Calculations on hexagonal WSi2 (space group P6222) with MACE-MPA-0+D3(BJ) (machine-learned potential) (remark: without LO-TO splitting) yield a highest-frequency Γ mode without LO–TO splitting of 453 cm-1. As measured, WSi2 (I4/mmm) has a highest zone-centre phonon of 450 cm⁻¹ (film, Raman scattering).
With DFT-PBE, we obtain for B1 CV (remark: without LO-TO splitting) a highest-frequency Γ mode without LO–TO splitting of 540 cm-1.